Calculations on CoNiAl2 (space group Pmm2) (+1% uniaxial strain along [001]) with DFT-PBE yield a lattice constant a of 2.700 Å, a lattice constant b of 3.625 Å, a lattice constant c of 5.097 Å, a density of 5.712 g/cm³, a mean distance to the nearest neighbour of 2.455 Å and a shortest distance from Al to its first shell of neighbours of 2.445 Å.
Experimentally, BaSe (Fm-3m) has a volume of 35.94 Å³/atom (diffraction). Calculations on rock-salt BaSe (space group Fm-3m) with DFT (r2SCAN) yield a volume of 37.0 Å³ per atom.
Calculations on GeSi2N4 (space group R3m) (at 5 GPa) with DFT (LDA) yield a lattice constant a of 5.521 Å, a lattice constant c of 13.60 Å, a density of 5.132 g/cm³, a mean distance to the nearest neighbour of 1.825 Å, a shortest distance from Ge to its first shell of neighbours of 1.829 Å and a longest distance from Ge to its first shell of neighbours of 1.949 Å.
With vdW-DF, we obtain for CaTiB4C4 (space group P4/m) (-3% biaxial strain in the (001) plane) a density of states within about 0.2 eV of the Fermi level of 0.141 states/eV per atom.
With MACE-MPA-0 (machine-learned potential), we obtain for Sc2GaAlS5O (space group Cm) a volume of 18.7 Å³ per atom.
Calculations on GaInY2N4 (space group P4/mmm) with DFT (r2SCAN) yield a calculated band gap of 0.00 eV.
Calculations on Zn4S2SeTe (space group P3m1) with PET-OMat-S (machine-learned potential) yield a shear modulus (Hill average) of 26.20 GPa, a Young's modulus (Hill average) of 67.96 GPa, an elastic constant C11 of 92.91 GPa, an elastic constant C12 of 41.02 GPa, an elastic constant C13 of 30.72 GPa and an elastic constant C33 of 111.8 GPa.
With DFT-PBEsol, we obtain for CdMnZnS3 (space group Imm2) (-1.5% biaxial strain in the (001) plane) a longest distance from Zn to its first shell of neighbours of 2.329 Å and a strain normal to the (001) plane of 1.970 %.
With optB88-vdW, we obtain for Ga4TeSeS2 (space group P3m1) (-1% uniaxial strain along [1-100]) (remark: doubtful: the gap is so narrow that the bands may be crossed or inverted) a calculated band gap of 0.02 eV.
Calculations on K2TaNbO6 (space group R3m) with DFT-PBE (remark: doubtful) yield a hole mass (harmonic mean over directions) of 1.686 m_e.
Calculations on MoReTe4 (space group P-6m2) with DFT (r2SCAN) yield a density of states within about 0.2 eV of the Fermi level of 0.572 states/eV per atom.
Calculations on InB6P2Sb5 (space group R3m) with DFT-PBEsol yield a density of 5.607 g/cm³, a mean distance to the nearest neighbour of 2.186 Å, a lattice constant a of 3.491 Å, a lattice constant c of 71.57 Å and a mean distance from the B site to its 4 nearest neighbours of 2.164 Å.
With r²SCAN+D3(BJ)-ATM, we obtain for Sc2GeSiO7 (space group Cm) (remark: doubtful: it includes the strain energy of another functional's geometry) a formation energy of -3.13 eV per atom.
Calculations on BaGaBO3Cl2 (space group P63/m) with SevenNet-l3i5+D3(BJ) (machine-learned potential) yield a lowest optical phonon at the zone centre (negative if imaginary) of -72.01 cm⁻¹.
Calculations on GaAl3O6 (space group R-3) (+2% biaxial strain in the (0001) plane, other dimensions held) with DFT-PBEsol (remark: without LO-TO splitting) yield a highest zone-center phonon frequency of 667 cm⁻¹.
When SnS (Pnma) is measured, the shear modulus is 23.1 GPa (at room temperature, from the speeds of sound, on a sintered polycrystal), the Young's modulus is 39.6 GPa (ultrasonic pulse echo) and the Poisson's ratio is 0.251 (polycrystal, 97% dense, ultrasonic longitudinal and transverse speeds). Calculations on rock-salt SnS with vdW-DF-cx yield a shear modulus (Hill average) of 35.24 GPa, a Young's modulus (Hill average) of 89.46 GPa, an elastic constant C11 of 163.3 GPa, an elastic constant C12 of 15.25 GPa, an elastic constant C44 of 20.36 GPa and a Poisson's ratio (Hill average) of 0.269.